Calculated properties

Formula; Symmetry; System; Theory; Calculated min. direct gap [eV]; lab value
TaYLa2O7; Cmmm, orthorhombic; -; HSE06@PBE; 5.065; -
baddeleyite-type TiO2; P21/c; at 4 GPa; r²SCAN; 2.672; TiO2 (anatase, I41/amd) at ambient pressure: smallest direct gap 3.98 eV (experiment quoted from earlier work)
Rb2TeO3 (rubidium tellurite); C2/m, monoclinic; -2% equibiaxial strain in (010); HSE06@PBE; 4.951; -
clausthalite (lead monoselenide); -; -; r²SCAN; 0.665; smallest direct gap 0.29 eV (rocksalt, 300 K)
HfSSe; P3m1, trigonal; sheared by +4.5% between the [1-100] and [0001] axes; LDA; 1.343; -
TiCs2Cl3Br3; R3m, rhombohedral; at p = 3 GPa; r²SCAN; 1.875; -
P4S5 (tetraphosphorus pentasulfide); P21/m, monoclinic; uniaxially strained by +1.5% along [001]; GLLB-SC; 3.829; -
cubic barium metastannate; Pm-3m, cubic; Amm2 starting geometry; PBE; 1.261; smallest direct gap 3.5 eV (cubic perovskite, approximate)
dolomite-type MgB2SnO6; -; -; r²SCAN; 4.757; -
beta-quartz germanium oxide; P6222, hexagonal; -; HSE06@PBE; 4.923; GeO2 (rutile, P42/mnm): band gap 4.68 eV (10 K, optical absorption)
LiAlBr4; P-4m2; -; revPBE+D3(BJ); 0.794; -
CuAu-ordered GaAlN2; P-4m2; +1.5% biaxial strain in the (110) plane; HSE06; 3.984; -
ZrGeO4 (zirconium orthogermanate); R-3m, rhombohedral; -; HSE06@PBE; 6.285; -
AlBiO3; R-3c, rhombohedral; -; SCAN; 2.883; -
AlBN2; Cm, monoclinic; +1% equibiaxial strain in (001); HSE06@PBE; 4.051; -
Pb2ZrTiO6 (lead zirconate titanate 50/50); Fm-3m, cubic; at p = 5 GPa; LDA; 2.387; -